Simulation summary

Task: estimate the r2SCAN result for IrCuGa$_3$ in No. 12.
Answer: reflectance (450 nm) 47 %, reflectance (550 nm) 47 %, reflectance (633 nm) 50 % and reflectance (650 nm) 49 %

Q: What does r2SCAN give for CeThTiN$_4$ in No. 63?
A: The electrons per atom (filled shells, Ce 5d) is 1.5, the band centre from the valence band top (filled shells, Ce 5d) is -2.94 eV, the electrons per atom (filled shells, Ce 4f) is 1.0, the band centre from the valence band top (filled shells, Ce 4f) is -1.51 eV, the electrons per atom (filled shells, Th 6d) is 1.6 and the band centre from the valence band top (filled shells, Th 6d) is -3.17 eV.

Task: estimate the r2SCAN+rVV10 result for C$_8$H$_{16}$FeN$_4$Na$_2$O$_4$S$_2$ in No. 14.
Answer: electrons per atom (filled shells, Fe 3d) 6.9, band centre from the valence band top (filled shells, Fe 3d) -1.24 eV, electrons per atom (filled shells, C 2p) 3.0, band centre from the valence band top (filled shells, C 2p) -4.72 eV, electrons per atom (filled shells, O 2p) 5.0 and band centre from the valence band top (filled shells, O 2p) -3.89 eV

Task: estimate the r2SCAN+U result for Gd$_3$UO$_7$ in No. 2.
Answer: energy above hull 0.0 meV/atom and density 8.46 g/cm³

Task: estimate the r2SCAN+rVV10 result for C13H15ClN2O6 in P21.
Answer: electron density of states mass 4.2 m_e, effective density of conduction states at 300 K 2.2e+20 per cm³, distance to the next conduction band 0.11 eV, hole density of states mass 16 m_e, effective density of valence states at 300 K 1.6e+21 per cm³ and distance to the next valence band 0.00 eV

Q: What does r2SCAN give for Fe$_2$Zn$_5$ in No. 127?
A: The electrons per atom (filled shells, Fe 3d) is 7.0, the band centre from the Fermi level (filled shells, Fe 3d) is -2.40 eV, the electrons per atom (filled shells, Zn 3d) is 10 and the band centre from the Fermi level (filled shells, Zn 3d) is -7.49 eV.

Task: estimate the r2SCAN result for YZrAu$_4$Zn$_2$ in No. 123.
Answer: formation energy -0.58 eV/atom

Q: What does r2SCAN give for MgInAlF$_6$ in No. 149?
A: The field gradient Vzz (F) is 5.60 ×10²¹ V/m² and the field gradient's asymmetry (F) is 0.67.

Task: estimate the r2SCAN result for Fr$_4$RbHg$_3$F$_{12}$ in No. 229.
Answer: formation energy -2.26 eV/atom

Q: What does r2SCAN+U give for NiV$_2$Te$_2$O$_{10}$ in No. 2?
A: The bulk modulus is 68 GPa.

Task: estimate the r2SCAN shifted to the HSE06 gap result for BaMg(CO$_3$)$_2$ in No. 167.
Answer: refractive index at 589 nm (across c) 1.71 and refractive index at 589 nm (along c) 1.54
As measured, BaMg(CO3)2 (R-3c) has a refractive index of 1.694 (at 589 nm, in the basal plane, 298 K, immersion) and a refractive index of 1.519 (at 589 nm, along c, 298 K, immersion).

Task: estimate the r2SCAN result for LaMgNiIn3 in Pmma.
Answer: interband ε2 (0.5 eV) 28, interband ε2 (0.75 eV) 32, interband ε2 (1 eV) 36, interband ε2 (1.25 eV) 45, interband ε2 (1.5 eV) 47 and interband ε2 (2 eV) 27